{"formula": "ZrSnS3Se", "sg": "P3m1", "case": "+1.5% uniaxial strain along [1-100]", "xc": "vdW-DF", "hole effective mass mh* harmonically averaged over directions [m_0]": 0.316}
{"formula": "Ru3Rh2NiAl6", "sg": "Immm, no. 71", "case": "+1.5% shear strain between [001] and [100]", "xc": "PBE", "electronic DOS in a window of about ±0.4 eV centered on the Fermi energy [states/eV per atom]": 0.247, "total energy per atom referenced to zero strain [meV per atom]": 1.006, "stress in shear [GPa]": 1.634}
{"formula": "Sn2S3Se", "sg": "P3m1, no. 156", "xc": "optB88-vdW", "average electron effective mass [m_0]": 0.35}
{"formula": "In2AlAs3", "sg": "I-4m2, no. 119", "xc": "PBEsol", "cell parameter a [Å]": 4.200, "lattice parameter c [Å]": 17.83, "ρ_calc [g/cm3]": 5.082, "average nearest-neighbor distance [Å]": 2.550}
{"formula": "Pt3CoGeSi3", "sg": "Pm, no. 6", "xc": "MACE-MPA-0 (machine-learned potential)", "volume per atom [Å³/atom]": 14.7}
{"formula": "WMoTe4", "case": "two-dimensional (2D) nanosheet", "xc": "r2SCAN", "hole effective mass mh* harmonically averaged over directions [m_0]": 0.491}
{"formula": "BaSrNb2O6", "sg": "Fm-3m, no. 225", "xc": "PBE", "volume per atom [Å³/atom]": 13.7}
{"formula": "Na2In3Sn2Pb", "sg": "Pmmm, no. 47", "xc": "PBEsol", "electronic DOS g(EF) [states/eV per atom]": 0.506}
{"formula": "Zr2CN", "sg": "C2/m", "xc": "r2SCAN", "Zr-site bond length averaged over the 6 nearest neighbours [Å]": 2.326}
{"formula": "TaWMo2Se8", "sg": "P-6m2, no. 187", "case": "-1% biaxial strain in the (11-20) plane", "xc": "GFN1-xTB (tight binding)", "electronic DOS in a window of about ±0.4 eV centered on the Fermi energy [states/eV per atom]": 0.282}
{"formula": "chalcopyrite copper indium selenide", "case": "+1% biaxial strain in the (001) plane", "xc": "PBE", "total energy per atom referenced to zero strain [meV per atom]": 0.779, "mean biaxial stress (tension positive) [GPa]": 0.568}
{"formula": "ZnSnO2", "sg": "P4mm, no. 99", "xc": "r²SCAN+rVV10", "average electron effective mass [m_0]": 0.51}
{"formula": "cryolite-type Na3ScCl6", "case": "-2.4% biaxial strain in the (001) plane, other dimensions held", "xc": "BLYP", "theoretical electronic band gap [eV]": 3.98}
{"formula": "Ca4GeN4", "sg": "P21/c, no. 14", "case": "+3% biaxial strain in the (010) plane", "xc": "PET-OMat-S (machine-learned potential)", "volume per atom [Å³/atom]": 16.5}
{"formula": "indium monobromide (InBr)", "sg": "Pm-3m, no. 221", "xc": "PBEsol", "volume per atom [Å³/atom]": 29.0, "observed": "InBr (Cmcm): volume 32.67 Å³/atom (diffraction)"}
{"formula": "Au3Cu4", "sg": "Imm2, no. 44", "case": "+1% biaxial strain in the (001) plane", "xc": "PBEsol", "electronic DOS in a window of about ±0.2 eV centered on the Fermi energy [states/eV per atom]": 0.279, "total energy per atom referenced to zero strain [meV per atom]": 0.998}